1. gallium-I: r2SCAN computed band gap Eg 0.00 eV [experiment: band gap 0 eV (a metal, no gap)]
2. zinc-blende cadmium selenide (F-43m), under biaxial strain of -0.5% in the (001) plane: bond-order (force field) ΔE vs. the undeformed cell 0.358 meV/atom, mean in-plane stress σ∥ (positive = tensile) -0.347 GPa
3. aluminum nitride, under 6 GPa pressure: GW (G0W0 from PBEsol) computed minimum direct band gap 6.051 eV [experiment: AlN (adamantine, P63mc) at ambient pressure: band gap 6.2 eV (300 K)]
4. rock-salt SrS (Fm-3m), at 4 GPa: GW (G0W0 from LDA) computed minimum direct band gap 4.368 eV [experiment: SrS (NaCl structure, Fm-3m) at ambient pressure: smallest direct gap 4.83 eV (2 K, at X)]
5. trigonal Hf2TaC3 (P-3m1): PBEsol volume per atom 11.7 Å3/atom
6. cubic Ni2AgGe (Fm-3m): PET-OMat-S (machine-learned potential) (remark: without LO-TO splitting) ω_max(Γ) 212 cm-1
7. trigonal V2WCN2 (P3m1): r2SCAN lowest zone-center optical phonon frequency (negative if imaginary) 183.9 cm-1
8. cubic AgMgPdSn (F-43m): PET-OMAD-S (machine-learned potential) bulk modulus B0 98 GPa
9. rhodium metal: PBE DOS within ~0.4 eV of EF 1.449 states/eV per atom
10. C15 ZrMo2 (Fd-3m): r2SCAN volume per atom 18.3 Å3/atom [experiment: volume 18.15 Å³/atom (diffraction)]
11. trigonal Sc3RhAu2 (P-3m1): LDA (remark: doubtful: it includes the strain energy of another functional's geometry) mixing enthalpy with respect to Pm-3m ScRh and Pm-3m ScAu 38.88 meV/atom
12. trigonal BaAlSiH (P3m1), -0.8% strain applied along the [0001] axis: PBE0@PBE computed minimum direct band gap 2.291 eV
13. tetragonal ZrGa3 (I4/mmm): optB88-vdW DOS within ~0.2 eV of EF 0.292 states/eV per atom, Fermi velocity averaged over the Fermi surface 7.257 10⁵ m/s
14. rock-salt BaSe (Fm-3m), at 3 GPa: GLLB-SC computed band gap Eg 3.64 eV [experiment: BaSe (NaCl type, Fm-3m) at ambient pressure: band gap 3.42 eV (single crystal, 2 K, indirect, X conduction band to Γ valence band)]
15. trigonal GaB2P3 (P3m1): PBEsol VRH shear modulus G 84.58 GPa, polycrystalline Young's modulus (Hill) 206.5 GPa, single-crystal elastic constant C11 224.9 GPa, single-crystal elastic constant C12 55.45 GPa, single-crystal elastic constant C13 62.37 GPa, single-crystal elastic constant C33 312.1 GPa
16. tetragonal IrCu2 (I4/mmm): PBEsol volume per atom 12.4 Å3/atom